Computed values

Task: estimate the r2SCAN result for Na<sub>2</sub>Li<sub>2</sub>Cu<sub>6</sub>Mg<sub>2</sub>As<sub>4</sub>S<sub>13</sub>(211) surface [I222, No. 23] (remark: may be polar).
Answer: surface formation energy 0.44 J m⁻²

Task: estimate the r2SCAN result for Cu<sub>3</sub>Te<sub>2</sub> [P2<sub>1</sub>/m, No. 11].
Answer: magnetic moment per atom 0.00 Bohr magnetons per atom

Q: What does r2SCAN give for the (10-12) surface of Ta7N9 [P321]?
A: The surface formation energy is 1.91 J m⁻².

Q: What does r2SCAN give for CeSi [I4<sub>1</sub>/amd, No. 141]?
A: The volume per atom is 24.4 Å³/atom.
As measured, CeSi (Pnma) has a volume of 24.42 Å³/atom (diffraction).

Q: What does r2SCAN give for Ta<sub>3</sub>Nb<sub>2</sub>V<sub>2</sub>S<sub>2</sub> [I4/mmm, No. 139] (remark: the magnetic order is undecided)?
A: The maximum local magnetic moment is 0.79 μB, the J<sub>s</sub> is 0.00 T, the abs((N_↑ − N_↓)/(N_↑ + N_↓)) at E<sub>F</sub> is 0.00 % and the E(lowest non-FM order) − E(FM) is -3.3 meV per magnetic atom.

Task: estimate the r2SCAN+rVV10 result for uzonite (As<sub>4</sub>S<sub>5</sub>).
Answer: volume per atom 25.2 Å³/atom
As measured, it has a volume of 25.17 Å³/atom (diffraction).

Task: estimate the RPA, on RPBE's structures result for the (001) surface of Nb3Ir5 [Fmm2].
Answer: ΔE<sub>ads</sub> of CO at the RPA level -1.58 eV

Q: What does HSE06 give for wurtzite InN [P63mc]?
A: The calculated direct gap E<sub>g</sub>^dir is 0.67 eV and the calculated fundamental gap including spin–orbit effects is 0.67 eV.
When it is measured, the band gap is 0.7 eV (wurtzite, 298 K, approximate) and the band gap is 0.7 eV (300 K, direct).

Task: estimate the r2SCAN result for Mo<sub>2</sub>Pd [P-1, No. 2] (NM calculation).
Answer: volume per atom 15.4 Å³/atom

Q: What does r2SCAN give for a dilute Se solute in PdAg<sub>2</sub> [C2/m, No. 12]?
A: The Ag-site substitutional solution enthalpy of Se is -0.02 eV, the E<sub>sol</sub>(Se_Ag) at the solubility limit is 0.69 eV, the relaxation volume of Se on the Ag site is 4.4 Å³ and the Se–vacancy binding energy for Se on the Ag site is 0.25 eV.

Q: What does r2SCAN give for IrS<sub>2</sub> [P-1, No. 2]?
A: The E<sub>f</sub> is -0.42 eV per atom.
Measurements on IrS2 (Pnma) find a formation enthalpy of -138 kJ/mol, or -0.4768 eV/atom.

Q: What does r2SCAN give for Y2AuGaO5 [P31m]?
A: The theoretical density is 6.87 g/cm^3, the signed distance to the hull of all other phases (positive above) is 47 meV/atom and the cohesive energy per atom is 5.91 eV per atom.

Q: What does r2SCAN give for Ca3GdPd11AuO16 [Cm] (remark: the magnetic order is undecided)?
A: The magnetic moment per atom is 0.22 Bohr magnetons per atom.

Task: estimate the HSE06 result for AlSi2C2N [Cmc21].
Answer: calculated electronic band gap 4.05 eV

Task: estimate the r2SCAN result for Y3Ni7B2 [Cmmm].
Answer: E<sub>f</sub> -0.37 eV per atom

Task: estimate the DD-RSH-CAM result for NaGeSiN3 [Cc].
Answer: calculated E<sub>g</sub> (DD-RSH-CAM) 5.84 eV

Q: What does r2SCAN give for KCo<sub>2</sub>Ge<sub>2</sub> [I4/mmm, No. 139]?
A: The modulus of elasticity in shear is 25 GPa and the Young's modulus is 49 GPa.

Task: estimate the r2SCAN result for CuCd<sub>2</sub>GaS<sub>4</sub> [I-42m, No. 121].
Answer: volume per atom 21.8 Å³/atom

Task: estimate the r2SCAN result for Ba<sub>2</sub>Th<sub>3</sub>Sn<sub>3</sub>C(0001) surface [P6<sub>3</sub>/mcm, No. 193].
Answer: surface formation energy 0.63 J m⁻²

Q: What does r2SCAN give for YPt<sub>4</sub>Au<sub>4</sub> [I4/mmm, No. 139]?
A: The modulus of elasticity in shear is 45 GPa and the Young's modulus is 123 GPa.

Q: What does HSE06 give for TlY<sub>2</sub>BiO<sub>7</sub> [P2<sub>1</sub>/c, No. 14]?
A: The calculated electronic band gap is 2.05 eV.

Task: estimate the r2SCAN+rVV10 result for Hg<sub>2</sub>Cd<sub>9</sub> [P-6m2, No. 187].
Answer: weighted surface energy of the Wulff shape 0.58 J m⁻², fractional area of the dominant set of symmetry-equivalent faces on the Wulff polyhedron 40 %, equilibrium morphology flatness 1.25, elongation of the Wulff shape 1, degree of sphericity of the equilibrium crystal habit 0.90 and nanoparticle formation energy (size 5 nm) 0.118 eV per atom

Task: estimate the r2SCAN result for the (010) surface of YZrRe2Os2 [Cmc21].
Answer: work function 3.41 eV

Q: What does derived from HSE06, and from the study of doping limits (r2SCAN+rVV10, against HSE06's band edges) give for Li<sub>4</sub>MgGe<sub>2</sub>Se<sub>7</sub> [Cc, No. 9]?
A: The doping-limit window width is 0.72 eV.